First-principles data

K5HBr4 (I4/mmm) by r2SCAN+rVV10 shifted to the HSE06 gap → lowest photon energy with direct absorption coefficient α_dir ≥ 1 μm⁻¹ 4.73 eV, computed onset energy in excess of the band gap Eg 0.44 eV, lowest photon energy with direct absorption coefficient α_dir ≥ 10 μm⁻¹ 5.00 eV, direct-transition absorption coefficient α(589 nm) 0.00 per μm, theoretical maximum power conversion efficiency of a 0.5 μm thick solar cell from direct absorption 0.0 %
Rb3TeO3F3 (R3) by DFT (r2SCAN) → principal EFG component Vzz at the Te site 27.9 ×10²¹ V/m², Te quadrupolar asymmetry parameter ηQ 0.00, principal EFG component Vzz at the O site 14.1 ×10²¹ V/m², O quadrupolar asymmetry parameter ηQ 0.08, modulus of the oxygen nuclear quadrupole coupling e²Qq/h 8.72 MHz, maximum oxygen nuclear quadrupole resonance (NQR) frequency 2.61 MHz
Ni6FeCr (P4/mmm) by DFT (r2SCAN) → elastic stiffness C11 266 GPa, elastic stiffness C12 167 GPa, elastic stiffness C13 153 GPa, elastic stiffness C33 278 GPa, elastic stiffness C44 147 GPa, elastic stiffness C66 149 GPa
Sn2Al3RuSc3 (P-62m) by DFT (r2SCAN) → absorption cross section per unit volume of a small sphere in water from 400 to 700 nm 9.8 μm²/μm³, absorption cross section per unit volume of a small sphere in water from 700 to 1350 nm 4.3 μm²/μm³
AlTmGe (Cmcm) by DFT (r2SCAN) → Tm 5d partial density of states at the Fermi level per eV per Tm atom 0.34, Al 3p partial density of states at the Fermi level per eV per Al atom 0.087, Ge 4s partial density of states at the Fermi level per eV per Ge atom 0.017, Ge 4p partial density of states at the Fermi level per eV per Ge atom 0.21
Sr2LaY (P4mm) by DFT (r2SCAN) → R at λ = 450 nm 59 %, R at λ = 550 nm 60 %, R at λ = 633 nm 60 %, R at λ = 650 nm 59 %
AlAg6Mg8 (R-3) by DFT (r2SCAN) → plasma energy 5.18 eV, root-mean-square Fermi velocity 7.35 ×10⁵ m/s, interconnect figure of merit ρλ 14.7 ×10⁻¹⁶ Ω m², min. plasma freq. 4.97 eV, largest principal plasma frequency 5.29 eV, ρλ along the most favorable axis 14.7 ×10⁻¹⁶ Ω m²
InCo5Y12 (Immm) by DFT (r2SCAN) → d(log moment)/d(log volume) 2.06, inverse volume compressibility 55.3 GPa
Cu3GeCl2F6 (C2/m) by r2SCAN+U → modulus of the chlorine nuclear quadrupole coupling e²Qq/h 24.7 MHz, maximum chlorine nuclear quadrupole resonance (NQR) frequency 12.9 MHz
In3KO2F6 (P-3m1) by r2SCAN shifted to the HSE06 gap → lowest photon energy with direct absorption coefficient α_dir ≥ 1 μm⁻¹ 5.51 eV, computed onset energy in excess of the band gap Eg 0.63 eV, lowest photon energy with direct absorption coefficient α_dir ≥ 10 μm⁻¹ 6.45 eV, direct-transition absorption coefficient α(589 nm) 0.00 per μm, theoretical maximum power conversion efficiency of a 0.5 μm thick solar cell from direct absorption 0.0 %
Pr4C2Cl5 (Immm) by DFT (r2SCAN) → mean Pr Bader volume 21.3 Å^3, mean C Bader volume 15.4 Å^3, mean Cl Bader volume 30.1 Å^3
C18H14ClNO4 (P-1) by r2SCAN+rVV10 → hole mass along the a-axis 1.1 m_0
C26H38N4O8P2 (P-1) by r2SCAN+rVV10 → O 2p orbital occupancy per atom 5.0, centroid of the occupied O 2p PDOS (E_VBM = 0) -3.50 eV, N 2p orbital occupancy per atom 3.2, centroid of the occupied N 2p PDOS (E_VBM = 0) -5.88 eV
CoPO4·H2O (C2/c) by r2SCAN+U → mean Co Bader volume 7.8 Å^3, mean H Bader volume 1.4 Å^3, mean P Bader volume 2.7 Å^3, mean O Bader volume 14.7 Å^3
Bi2HgO4 (C2/m) by r2SCAN+rVV10 → electron effective mass m* 0.77 m_0
IrI3 (R-3) by r2SCAN+rVV10 → mean Bader effective charge QB of Ir 0.17 e, mean Bader effective charge QB of I -0.06 e
WS2 (P-6m2) by r2SCAN shifted to the HSE06 gap with spin–orbit coupling → ordinary refractive index at 589 nm 4.17, c-axis refractive index at 589 nm 2.75 [measured: WS2 (P63/mmc): refractive index = 3.75 (at 1550 nm, in the basal plane, spectroscopic ellipsometry); WS2 (layered, uniaxial, P63/mmc): refractive index = 2.44 (at 1550 nm, along c, spectroscopic ellipsometry)]
Nb4InO5F (P4/mmm) by DFT (r2SCAN) → ε″ (interband, 0.5 eV) 5.1, ε″ (interband, 0.75 eV) 3.1, ε″ (interband, 1 eV) 2.7, ε″ (interband, 1.25 eV) 4.1, ε″ (interband, 1.5 eV) 7.8, ε″ (interband, 2 eV) 14
Pu3Tl2TeO12 (P-1) by r2SCAN+U → E_hull 191 meV/atom, volumetric mass density 7.04 g/cc
Y3Fe7Co2 (R-3m) by DFT (r2SCAN) → elastic stiffness C11 182 GPa, elastic stiffness C12 63.9 GPa, elastic stiffness C13 74.4 GPa, elastic stiffness C33 221 GPa, elastic stiffness C44 61.8 GPa, elastic stiffness C14 5.5 GPa
Pa2BaK2O7 (I4/mmm) by DFT (r2SCAN) → cell volume per atom 18.1 A^3/atom
Pt2PdLa3 (R-3c) by DFT (r2SCAN) → reflectance trough wavelength 500 nm, R_min at the reflectivity dip 32 %
Ca6Ag5Si (Cmmm) by DFT (r2SCAN) → Ca 3d partial density of states at the Fermi level per eV per Ca atom 0.51, Ag 4d partial density of states at the Fermi level per eV per Ag atom 0.027, Si 3p partial density of states at the Fermi level per eV per Si atom 0.39
AgZnGaSe3 (Cm) by r2SCAN+rVV10 → electron effective mass m* 0.11 m_0
SnPd5Sc (P4/mmm) by DFT (r2SCAN) → R at λ = 450 nm 56 %, R at λ = 550 nm 61 %, R at λ = 633 nm 62 %, R at λ = 650 nm 62 %
MnCsO4 (Pnma) by r2SCAN shifted to the HSE06 gap → refractive index in the long-wavelength limit 1.98, high-frequency relative permittivity 3.90, RI at 589 nm 2.09, Δn (long-wavelength limit) 0.011, birefringence at 589 nm 0.011, constringence 10
HgRbBrCl2 (Cmcm) by r2SCAN+rVV10 shifted to the HSE06 gap → refractive index in the long-wavelength limit 1.87, high-frequency relative permittivity 3.50, RI at 589 nm 1.94, Δn (long-wavelength limit) 0.038, birefringence at 589 nm 0.017, constringence 17
PtHI (Ama2) by r2SCAN+rVV10 → hole mass along the a-axis 0.51 m_0, hole effective mass along [010] 0.64 m_0, mh* (∥ c) 2.9 m_0
Al2Pt4HfSc (P-6m2) by DFT (r2SCAN) → compression modulus 180 GPa
CaAl2Si3O10·2H2O (Cc) by r2SCAN with spin–orbit coupling → electronic band gap at the r2SCAN+SOC level 5.64 eV
CsAcO2 (R-3m) by DFT (r2SCAN) → principal EFG component Vzz at the Cs site -16.1 ×10²¹ V/m², Cs quadrupolar asymmetry parameter ηQ 0.00, modulus of the cesium nuclear quadrupole coupling e²Qq/h 1.34 MHz, maximum cesium nuclear quadrupole resonance (NQR) frequency 0.286 MHz, principal EFG component Vzz at the Ac site 46.7 ×10²¹ V/m², Ac quadrupolar asymmetry parameter ηQ 0.00
PuNiCs2O6 (P-3m1) by r2SCAN+U → E_form -1.79 eV per atom